| Compound | Space group | Case | Functional | Remark | Result | measured |
|---|---|---|---|---|---|---|
| Sn2Te3 | R-3m | - | MS-B86bl | - | density of states within about 0.4 eV of the Fermi energy 0.467 states/eV per atom | - |
| Au<sub>16</sub>In<sub>9</sub>Pd<sub>2</sub> | I4mm | close pair | HSE | - | density of states within about 0.4 eV of the Fermi energy 0.281 states/eV per atom | - |
| NbTaTe<sub>8</sub>Zr<sub>2</sub> | P-3m1 | neutral Te vacancy (site 3 of 4), 36-atom cell | BEEF-vdW | - | density of states within about 0.4 eV of the Fermi energy 0.589 states/eV per atom | - |
| AgPd<sub>3</sub> | Cmmm | neutral Ag vacancy, 32-atom cell | HSE | - | density of states within about 0.4 eV of the Fermi energy 0.761 states/eV per atom | - |
| Pt4S2Se3Te3 | Pm | I substituting for Te (site 2 of 3), 16.7% I | HSE06+D3(BJ) | doubtful: it relaxed to a cell whose proportions differ from the given one's by over 8% | density of states within about 0.4 eV of the Fermi energy 0.244 states/eV per atom | - |
| AlAuMoTi | Pmmm | Hf substituting for Ti, 1 in 8 | DFT-LDA | - | density of states within about 0.4 eV of the Fermi energy 0.657 states/eV per atom | - |
| GeNi<sub>2</sub>Pt<sub>4</sub>Si<sub>2</sub> | Pm | - | HSE | - | density of states within about 0.4 eV of the Fermi energy 0.166 states/eV per atom | - |
| CaZn | P6<sub>3</sub>/mmc | Li substituting for Zn (site 2 of 2), 1 in 16 | DFT-LDA | - | density of states within about 0.4 eV of the Fermi energy 0.782 states/eV per atom | - |
| AuGa<sub>3</sub>Sc<sub>2</sub> | P3m1 | - | r²SCAN | - | density of states within about 0.4 eV of the Fermi energy 0.264 states/eV per atom | - |
| Rh (rhodium) | Fm-3m | substitutional Ru atom, 1 in 27 | HSE | - | density of states within about 0.4 eV of the Fermi energy 0.933 states/eV per atom | - |
| LaRh<sub>4</sub>Si<sub>4</sub>Sm | Cmmm | - | LDA (VWN) | - | density of states within about 0.4 eV of the Fermi energy 1.276 states/eV per atom; spin polarization near the Fermi level 64.33 % | - |
| Ni3Si | Pm-3m | Cd substituting for Si, 1 in 8 | r2SCAN+SOC | - | density of states within about 0.4 eV of the Fermi energy 0.750 states/eV per atom | - |
| A15 IrNb<sub>3</sub> | - | Ge substituting for Nb, 1 in 24 | rev-vdW-DF2 | - | density of states within about 0.4 eV of the Fermi energy 0.740 states/eV per atom | - |
| ordered InP<sub>0.25</sub>Sb<sub>0.75</sub> | R3m | neutral Sb vacancy (site 2 of 3), 32-atom cell | GGA-PBEsol | - | density of states within about 0.4 eV of the Fermi energy 0.179 states/eV per atom | - |
| GaLaNPd | P4/nmm | neutral Pd vacancy, 32-atom cell | r2SCAN+SOC | - | density of states within about 0.4 eV of the Fermi energy 0.344 states/eV per atom | - |
| CuAl2-type iron digermanide | - | - | WC | - | density of states within about 0.4 eV of the Fermi energy 0.554 states/eV per atom; spin polarization near the Fermi level -30.79 %; max. atomic spin moment m<sub>s</sub> 1.128 Bohr magnetons | ordered moment 1.2 μB (for Fe) |
| B<sub>4</sub>UW | Cmmm | - | HSE12 | - | density of states within about 0.4 eV of the Fermi energy 0.227 states/eV per atom; spin polarization near the Fermi level -15.56 %; max. atomic spin moment m<sub>s</sub> 1.611 Bohr magnetons | - |
| Hf<sub>3</sub>N<sub>8</sub>Sc<sub>3</sub>Ti<sub>2</sub> | R-3m | - | r²SCAN | - | density of states within about 0.4 eV of the Fermi energy 0.317 states/eV per atom; energy relative to the composition-weighted average of Sc<sub>3</sub>Hf<sub>5</sub>N<sub>8</sub> and Sc<sub>3</sub>Ti<sub>5</sub>N<sub>8</sub> in their R-3m forms 15.18 meV per atom | - |
| Ca<sub>3</sub>Ni<sub>7</sub>Zn<sub>2</sub> | C2/m | Cu substituting for Zn, 1 in 6 | HSE | - | density of states within about 0.4 eV of the Fermi energy 0.419 states/eV per atom | - |
| AlMgScY | F-43m | - | r²SCAN | - | density of states within about 0.4 eV of the Fermi energy 0.605 states/eV per atom | - |
| Mo3ReS5Se3 | Cm | neutral S vacancy (site 1 of 5), 24-atom cell | MS-PBEl | doubtful: the cells may differ in a second way, such as a distortion that only some of them made, so their differences needn't come from the stated change | density of states within about 0.4 eV of the Fermi energy 0.339 states/eV per atom | - |
| C<sub>2</sub>TaV | P4mm | - | GGA-PBEsol | - | density of states within about 0.4 eV of the Fermi energy 0.465 states/eV per atom | - |
| Zr<sub>2</sub>Si (dizirconium silicide) | I4/mcm | Y substituting for Zr, 25% Y | GGA-PBEsol | - | density of states within about 0.4 eV of the Fermi energy 0.898 states/eV per atom | - |
| Au<sub>3</sub>Cu<sub>2</sub>Sn | P1 | - | r²SCAN | doubtful: the cells may differ in a second way, such as a distortion that only some of them made, so their differences needn't come from the stated change | density of states within about 0.4 eV of the Fermi energy 0.299 states/eV per atom | - |